| crystal | symmetry | system | method | remark | net magnetic moment [μB/atom] | lab value |
|---|---|---|---|---|---|---|
| manganese disulphide (MnS2) | R-3m, rhombohedral | +2.4% equibiaxial strain in (0001) | rVV10 | - | 0.99 | - |
| V2MoS5Te | P3m1 | - | LDA | - | 0.13 | - |
| YZrFeAl3 | R3m, rhombohedral | - | HSE06 | - | 0.36 | - |
| Heusler MnCo2Sn | - | shear strain of +2.25% between the [110] and [001] directions | mBEEF | - | 1.32 | unstrained MnCo2Sn (Fm-3m): saturation moment per atom = 1.27 μB |
| CrTiSi3C5 | P3m1, trigonal | -1% equibiaxial strain in (0001) | r2SCAN+rVV10 | - | 0.20 | - |
| TiVTaS6 | P3m1, trigonal | - | r2SCAN+D3(BJ) | - | 0.12 | - |
| VFe2Cu | I-4m2 | - | PBEsol | doubtful | 0.64 | - |
| wolframite-type nickel(II) molybdate | - | -2% equibiaxial strain in (001) | r2SCAN | not the ground state | 0.33 | - |
| Co2FeSi | Fm-3m, cubic | -3.6% strain along [001], no Poisson relaxation | OFR2 | - | 1.38 | unstrained Co2FeSi (L2_1, Fm-3m): saturation moment per atom = 1.5 μB (ordered bulk samples) |
| hexagonal InFeO3 | P6_3/mmc, hexagonal | - | r2SCAN+SOC | not the ground state | 1.00 | - |
| NbReSeTe3 | P3m1, trigonal | - | PBEsol+SOC | doubtful: a missing or small moment may come from starting with too little spin, or none | 0.03 | - |
| Hf2Zr2VMoNi2 | I4mm, tetragonal | - | r2SCAN | - | 0.34 | - |
| Ti3MnFe2 | P4/mmm, tetragonal | at p = 2 GPa | SCAN | - | 0.09 | - |
| VFeSb | P6_3/mmc, hexagonal | +1.5% uniaxial strain parallel to [1-100] | PBEsol | doubtful | 0.16 | - |
| SnGeMnTe4 | Cm, monoclinic | - | HSE06 | - | 0.59 | - |
| MgMnO3 | R-3 | - | HSE06 | not the ground state | 0.60 | - |
| L12 TiCo3 | Pm-3m, cubic | -2.4% equibiaxial strain in (110) | WC | - | 0.17 | - |
| L12 CoPt3 | - | -3% equibiaxial strain in (001) | r2SCAN+SOC | - | 0.74 | unstrained Co0.25Pt0.75 (Pm-3m): saturation moment per atom = 0.7 μB |
| PdNi2Al | P4/mmm | at 2.5 GPa | PBEsol | - | 0.16 | - |
| Fe2Ta2Te5Se | Pm | - | r2SCAN+D3(BJ) | - | 0.47 | - |
| ZrMoS2Te2 | P-6m2, hexagonal | - | r2SCAN+rVV10 | - | 0.01 | - |
| DyYV2O8 | I-4m2, tetragonal | - | HISS | - | 0.42 | - |
| Ni8Li3Cu | P-3m1 | - | r2SCAN+rVV10 | - | 0.38 | - |
| Nb3CrC4 | Pm-3m, cubic | +2% equibiaxial strain in (001) | HISS | - | 0.31 | - |
| ZnMnSn | P4/nmm, tetragonal | - | PBEsol | not the ground state | 0.73 | - |
| Ba2MnZn2As2O2 | I4/mmm | -1% biaxial strain in the (001) plane | AM05 | - | 0.52 | - |
| Co4FeNi3 | Im-3m | - | LDA | - | 1.31 | - |
| L12 PtNi3 | - | -1% equibiaxial strain in (110) | SCAN | - | 0.73 | unstrained PtNi3 (Cu3Au type (L1_2), ordered, Pm-3m): saturation moment per atom = 0.38 μB (annealed, ordered; extrapolated to 0 K) |
| manganese diselenide (MnSe2) | P6_3/mmc, hexagonal | same cell size and shape as VSe2 | r2SCAN+rVV10 | - | 1.00 | MnSe2 (P-3m1): saturation moment per atom = 1.3 μB (monolayer, film, approximate, MBE-grown on GaSe-seeded GaAs) |
| RuCuBi2O6 | R3 | at 6 GPa | optPBE-vdW | not the ground state | 0.27 | - |
| BaIrF6 | R-3m | +0.75% biaxial strain in the (11-20) plane | AM05+SOC | doubtful: the run may have ended in a false, metastable or unconverged electronic or spin state | 0.00 | - |
| Hf4VS6Se4 | P3m1, trigonal | same cell size and shape as Hf4ZrS6Se4 | r2SCAN+D3(BJ) | - | 0.07 | - |